DFT results

At the r2SCAN+D3 level, M-type hexaferrite BaFe12O19 (remark: D3 may have made this false) shows a cell volume per atom of 10.7 A^3/atom. When it is measured, the volume is 10.55 Å³/atom (diffraction).